Simulation summary

| formula | space group | system | functional | G-modulus [GPa] | modulus of elasticity in tension [GPa] | measured |
|---|---|---|---|---|---|---|
| Fe3Si4B | I4/mcm | - | r²SCAN | 44 | 122 | - |
| K$_{3}$Mg$_{3}$Al$_{5}$Ir$_{4}$O$_{24}$ | P312, no. 149 | - | r2SCAN+rVV10 | 29.4 | 75.2 | - |
| Ac2O2Se | Pnma | - | r2SCAN+rVV10 | 37 | 98 | - |
| Sc$_{2}$Au$_{4}$ZnAl | P$\bar{3}$m1, no. 164 | - | r²SCAN | 54.5 | 143 | - |
| CoFeVO5 | Cmc21 | - | r2SCAN+U | 39 | 104 | - |
| Rh3B7O13Br | F-43c | - | r²SCAN | 117 | 290 | - |
| K3BiCd2O6 | C2/m | - | r2SCAN+rVV10 | 43 | 111 | - |
| YMn3O5 | P3m1, trigonal | - | r²SCAN | 45 | 122 | - |
| α-silver antimony sulfide | C2/c, no. 15 | - | r²SCAN | 11 | 29 | - |
| KSr$_{2}$Ni$_{2}$O$_{6}$ | C2/c, no. 15 | - | r2SCAN+U | 63 | 160 | - |
| ErY$_{3}$Cu$_{4}$Ge$_{4}$ | P6$_{3}$mc, no. 186 | - | r2SCAN+rVV10 | 55 | 137 | - |
| hexagonal FeInO$_{3}$ | - | - | r2SCAN+U+rVV10 | 75 | 198 | - |
| CaLa3Mn2TiNbO12 | P1 | - | r2SCAN+U | 68 | 178 | - |
| CuAuS | Cmcm, no. 63 | - | r²SCAN | 20 | 55 | - |
| HfW$_{4}$C$_{5}$ | R3m, no. 160 | - | r²SCAN | 257 | 624 | - |
| Ti$_{7}$B$_{10}$C$_{2}$ | R$\bar{3}$m, no. 166 | - | r²SCAN | 250.1 | 568 | - |
| Lu$_{5}$Cu$_{3}$O$_{12}$ | P1, no. 1 | - | r2SCAN+U | 70 | 183 | - |
| MnPd4B | Cmmm | - | r²SCAN | 46 | 126 | - |
| Fe3H | P4/nmm | - | r²SCAN | 63 | 168 | - |
| C$_{21}$N | P$\bar{1}$, no. 2 | - | r2SCAN+rVV10 | 122 | 293 | - |
| Mo5N6 | P63/mcm | no spin | r²SCAN | 220 | 538 | - |
| Fe2AlB2 | Pbam | - | r²SCAN | 166 | 407 | Fe2AlB2 (Cmmm): shear modulus 107.7 GPa (298 K, mechanical resonance), Young's modulus 264.5 GPa (298 K, mechanical resonance) |
| AgCrF$_{7}$ | P2$_{1}$/c, no. 14 | - | r2SCAN+U+rVV10 | 8 | 22 | - |
| CaCu$_{3}$Al$_{2}$Os$_{2}$O$_{12}$ | Pn$\bar{3}$, no. 201 | - | r2SCAN+U | 122 | 311 | - |